Simulation summary

LiCrPO4 (I-4) was studied in PET-OMat-S (machine-learned potential), where its elastic constant C44 equals 23.14 GPa, its Poisson's ratio (Hill average) equals 0.312, its longitudinal speed of sound in a polycrystal equals 5.721 km/s, its transverse speed of sound in a polycrystal equals 2.992 km/s and its elastic Debye temperature equals 427.9 K.

Within PBE+U, SrCaHf2O6 (No. 44) is found to have an elastic Debye temperature of 455.2 K.

Within PBE+D3(BJ), HfNbSn2S8 (Cm) (-0.5% biaxial strain in the (100) plane) is found to have a lattice constant a of 23.66 Å, a lattice constant b of 3.554 Å, a lattice constant c of 6.378 Å, a density of 4.912 g/cm³, a mean distance to the nearest neighbour of 2.508 Å and a shortest distance from Hf to its first shell of neighbours of 2.524 Å.

Ba2CaHf3O9 (No. 164) was studied in SevenNet-0 (machine-learned potential) (remark: without LO-TO splitting), where its highest zone-center phonon frequency equals 793 cm-1.

AgCuAl (No. 160) was studied in PET-OMAD-S (machine-learned potential), where its lowest optical phonon at the zone centre (negative if imaginary) equals 89.96 cm⁻¹.

Within PBE, LaFe2NiIn6 (No. 59) is found to have a formation energy of -0.16 eV/atom.

Within HSEsol, BiSbSe3 (No. 160) is found to have a calculated smallest direct gap of 0.575 eV.

WMoSSe3 (No. 31) (+0.5% biaxial strain in the (010) plane) was studied in PBE+D3(BJ), where its hole mass (harmonic mean over directions) equals 0.798 m_e, its energy relative to the unstrained cell equals 0.598 meV/atom and its mean in-plane stress, positive in tension equals 1.188 GPa.

NbMoS2Se2 (No. 187) (+3% biaxial strain in the (0001) plane) was studied in PBE+D3(BJ), where its strain normal to the (0001) plane equals -1.119 %.

HfV3O8 (No. 115) was studied in PBE, where its density equals 6.271 g/cm³, its mean distance to the nearest neighbour equals 1.916 Å, its lattice constant a equals 3.398 Å, its lattice constant c equals 10.54 Å and its mean distance from the V site to its 4 nearest neighbours equals 1.897 Å.

Mg3ZnO4 (No. 166) (-2.25% biaxial strain in the (10-10) plane) was studied in r2SCAN+D3(BJ), where its calculated smallest direct gap equals 4.273 eV.

Within r2SCAN, HfGeO4 (P-421m) is found to have a bulk modulus of 231 GPa. Experiment gives HfGeO4 (I41/a) a bulk modulus of 242 GPa (high-pressure angle-dispersive powder X-ray diffraction).

MnFeAl2Sn2 (P-4m2) (-2.4% biaxial strain in the (001) plane) was studied in PBEsol, where its volume equals 16.0 Å³/atom.

Within vdW-DF-C09, CdCl2-type cobalt dichloride (-0.8% uniaxial strain along [11-20]) is found to have a volume of 18.4 Å³/atom. In experiments on unstrained CoCl2 (R-3m), the volume is 21.09 Å³/atom (diffraction).

Within PBE, LuCu4Al8 (No. 139) (+1% biaxial strain in the (001) plane, other dimensions held) is found to have a density of states within about 0.4 eV of the Fermi level of 0.282 states/eV per atom, an energy relative to the unstrained cell of 2.091 meV/atom and a mean in-plane stress, positive in tension of 2.347 GPa.

TiAsCl (No. 156) (+2% biaxial strain in the (0001) plane) was studied in optB88-vdW (remark: without LO-TO splitting), where its highest zone-center phonon frequency equals 307 cm-1.

A sheet of PbSe (+0.5% uniaxial strain in its plane, at right angles to a shortest lattice vector) was studied in PBEsol (remark: doubtful), where its hole mass (harmonic mean over directions) equals 0.116 m_e.

Ru4Ge3Sn (No. 146) (+0.8% biaxial strain in the (0001) plane) was studied in PBEsol, where its energy relative to the unstrained cell equals 1.805 meV/atom and its mean in-plane stress, positive in tension equals 2.775 GPa.

Within GW (G₀W₀@PBE), K2NaCl3 (No. 164) (-2.4% biaxial strain in the (0001) plane) is found to have a calculated smallest direct gap of 7.930 eV.

Within PBEsol, smithsonite (zinc(II) carbonate) (No. 167) (+1.5% biaxial strain in the (0001) plane) is found to have a mean electron effective mass of 0.65 m_e.

Within PET-OMAD-S+D3(BJ) (machine-learned potential), theta-aluminium oxide (No. 12) (+2% biaxial strain in the (001) plane) (remark: without LO-TO splitting) is found to have a highest zone-center phonon frequency of 817 cm-1. As measured, unstrained Al2O3 (corundum, R-3c) has a highest zone-centre phonon of 751 cm⁻¹ (ceramic, Raman backscattering).

MgLa2O4 (No. 139) (+2.4% uniaxial strain along [110], other dimensions held) was studied in PBE, where its mean electron effective mass equals 0.58 m_e.

NaLiClBr (No. 160) (-1.5% uniaxial strain along [0001]) was studied in PET-MAD-S 1.6 (machine-learned potential), where its volume equals 21.1 Å³/atom.

MgCo6Ga6 (No. 191) was studied in SCAN, where its density of states within about 0.4 eV of the Fermi level equals 0.553 states/eV per atom, its spin polarisation near the Fermi level equals -40.19 % and its largest spin moment on one atom equals 1.512 μB.

RuAl2Co (No. 225) (at 15 GPa) was studied in PBEsol, where its density of states within about 0.2 eV of the Fermi level equals 0.462 states/eV per atom and its mean Fermi velocity equals 5.072 10⁵ m/s.

Sc4AlN5 (No. 139) was studied in r2SCAN, where its calculated band gap equals 0.44 eV.

rutile ruthenium oxide was studied in LAK (remark: doubtful: it includes the strain energy of another functional's geometry), where its formation energy equals -1.35 eV/atom. As measured, RuO2 (P42/mnm) has a formation enthalpy of -305.1 kJ/mol (298 K, Kubaschewski thermochemical tables).

Within PBE+U, MnAu2F8 (P21/c) is found to have a largest spin moment on one atom of 4.630 μB.

WMoO6 (P4cc) (-2.4% biaxial strain in the (001) plane) was studied in MACE-MPA-0 (machine-learned potential) (remark: without LO-TO splitting), where its highest zone-center phonon frequency equals 1008 cm-1.

Within HSE06@PBE, Be2LuN2Cl (No. 187) is found to have a calculated band gap of 2.17 eV.

rock-salt silver(I) chloride (+2% biaxial strain in the (001) plane, other dimensions held) was studied in LDA, where its mean distance to the nearest neighbour equals 2.679 Å, its shortest distance from Ag to its first shell of neighbours equals 2.679 Å and its longest distance from Ag to its first shell of neighbours equals 2.733 Å.

Within PBE+U, RbInMn2F10 (Pmma) is found to have a volume of 14.2 Å³/atom.